First-principles data

Li2HgCl4 (lithium mercury chloride) (space group I-42m) | r2SCAN | electronic contribution to the dielectric constant from r2SCAN: 2.98
intermetallic Li5Cd3 (space group P63/mcm) | r2SCAN | photon-energy span of the hyperbolic band: 0.00 eV | C* (CIE L*C*h): 5 | perceptual lightness L*: 93 | CIE a*: -1 | b* color value (+ yellow, − blue): 5 | minimum plasma frequency over polarization directions: 4.57 eV
CsZnP (cesium zinc phosphide) (space group P4/nmm) | r2SCAN | electronic contribution to the dielectric constant from r2SCAN: 7.75
GeAsSe (space group Cmc21) | r²SCAN+D4 with independent particles and HSE06's gap | difference in optical absorption threshold between polarizations: 0.58 eV
Rb3BaSbTe (space group P-6m2) | DD-RSH-CAM with spin-orbit coupling | calculated band gap: 1.88 eV
lithium silicofluoride (Li2SiF6) (space group P312) | r²SCAN, of the electrons alone, at long wavelengths | n: 1.386 | birefringence: 0.014
gallium monophosphide (GaP) | HSE06 | calculated E_g^dir: 2.90 eV; vs expt.: smallest direct gap = 2.77 eV (298 K, spectroscopic ellipsometry)
Zn4TeO7 (space group F-43m) | HSE06 | cell volume per atom: 13.1 Å^3/atom
SrNb2O6 (space group Pmc21) | G₀W₀@r²SCAN (with r²SCAN's spin-orbit coupling added) | calculated E_g^dir (G0W0+SOC): 3.67 eV | calculated E_g,dir − E_g (G0W0+SOC): 0.03 eV
Na3LuTiO5 (sodium lutetium titanium oxide) (space group C2/m) | HSE06 | E_form: -2.63 eV atom⁻¹
cesium trichlorotitanate(III) (CsTiCl3) (space group P-6m2) | PBE | calculated band gap: 0.38 eV
Cs3S4I9 (space group P2), gap: HSE06, wavelength: 589, thickness: 500 | r²SCAN+rVV10 with independent particles and HSE06's gap, where absorption reaches 1 per μm | absorption onset (α = 1 μm⁻¹): 2.69 eV
intermetallic Sr2In (space group I4/mmm) | PBEsol | cell volume per atom: 38.7 Å^3/atom
AuOBr (space group C2/c) | HSE06 | calculated band gap: 0.92 eV
Hg5O2 (mercury oxide) (space group P-1), temperature: 600, doping: 20 | scattering in proportion to the density of states in r²SCAN | Seebeck coefficient at 600 K and an electron concentration of 10²⁰ cm⁻³ with a scattering rate proportional to the density of states: -46 μV K⁻¹ | S (p = 10²⁰ cm⁻³, T = 600 K, τ⁻¹ ∝ DOS): -146 μV K⁻¹
Na2LiAlF6 (sodium lithium aluminum fluoride) (space group R-3) | r2SCAN | cell volume per atom: 10.4 Å^3/atom; vs expt.: Na2LiAlF6 (P21/c): volume = 10.63 Å³/atom (293 K, diffraction)